At the GW (G0W0@PBE) level, ScNbO4 (scandium niobate) (P-4m2) (at 6 GPa) shows a computed smallest direct gap of 3.182 eV. When ScNbO4 (monoclinic wolframite-type, P2/c) at ambient pressure is measured, the band gap is 4.8 eV (powder, UV-vis diffuse reflectance).
According to rVV10, Bi2InSbSe6 (R3m) has a computed smallest direct gap of 0.325 eV.
At the GFN1-xTB (tight binding) level, a 2D sheet of TiSe2 (titanium diselenide) (+2% biaxial strain in its plane) (remark: doubtful: the gap is so narrow that the bands may be crossed or inverted) shows a computed smallest direct gap of 0.113 eV.
According to DFT-PBE, Li2Al2SiGe3O12 (P1) (+1.6% uniaxial strain along [100], other dimensions held) has a computed smallest direct gap of 3.620 eV.
At the GLLB-SC level, ZnSe (zinc selenide) (P6_3mc) (on the lattice of ZnS) shows a computed smallest direct gap of 3.249 eV. In experiments on unstrained ZnSe (F-43m), the band gap is 2.7 eV (bulk).
According to DFT-HSE06, TiSiO4 (titanium orthosilicate) (F-43m) has a computed smallest direct gap of 5.928 eV.
According to HSE06@PBE, ferroelectric orthorhombic hafnium oxide (-1% uniaxial strain along [100]) has a computed smallest direct gap of 6.536 eV. Measurements on unstrained HfO2 (monoclinic, P21/c) find a smallest direct gap of 5.61 eV (powder, 300 K, diffuse reflectance).
At the PBE0 level, InN (indium nitride) (+3% biaxial strain in the (0001) plane) (remark: doubtful: the step to a band edge, which was taken from another method's bands, may not hold here) shows a computed smallest direct gap of 1.189 eV. Experiment gives unstrained InN (P63mc) a band gap of 0.7 eV (approximate).